DFT results

crystal  space group  system  measured  functional  remark  result
aragonite (CaCO3)  -  -  CaCO3 (R-3c): electronic permittivity = 2.63 (in the basal plane, infrared reflectance)  PBE0  -  electronic permittivity 2.64
alpha-Cd3As2  I4_1/acd  -  formation enthalpy = -38.1 kJ/mol, or -0.079 eV/atom (tetragonal, 298 K)  MACE-MPA-0 (a learned potential that was trained on PBE), at its own relaxed structure and not DFT's  -  formation energy -0.10 eV per atom
B1 LiCl  -  -  electronic permittivity = 2.75 (optical)  revPBE+D3  -  electronic permittivity 3.02
calcium zinc phosphide (CaZn2P2)  P-3m1  at the r2SCAN geometry  -  G0W0@PBE  -  calculated band gap 1.63 eV
La4FeSb2Se10  Pbcm  -  -  PBE  in its own antiferromagnetic order  magnetic moment 0.00 μB per atom
Nb2C  Pnma  -  Nb2C (phase not stated): formation enthalpy = -45.4 kcal/mol (298 K)  r²SCAN  -  formation energy -0.59 eV per atom
Ce2O3  P-3m1  -  Ce2O3 (P321): volume = 15.80 Å³/atom (diffraction)  r²SCAN+D3  -  volume 15.6 Å³ per atom
LaIr3 intermetallic  R-3m  -  -  PBEsol  -  formation energy -0.48 eV per atom
B6O  R-3m  -  -  r²SCANh  -  calculated band gap 2.73 eV
BIBO (BiB3O6)  -  -  volume = 11.13 Å³/atom (diffraction)  vdW-DF3-opt2  -  volume 11.1 Å³ per atom
C14 Fe2Sc  P6_3/mmc  -  Fe2Sc (Fd-3m): volume = 14.53 Å³/atom (diffraction)  BLYP  -  volume 14.4 Å³ per atom
rock-salt MnO  Fm-3m  -  band gap = 3.7 eV  BLYP  -  calculated band gap 0.99 eV
D019 Al3La  -  -  -  PBE  -  volume 22.4 Å³ per atom
NdB4  P4/mbm  -  volume = 10.56 Å³/atom (diffraction)  LDA  -  volume 10.3 Å³ per atom
MnB4  P21/c  -  -  LDA  -  formation energy -0.33 eV per atom
samarium chromium oxide (SmCrO3)  Pnma  -  -  AM05  in its own antiferromagnetic order; 4f moments left out  magnetic moment 0.00 μB per atom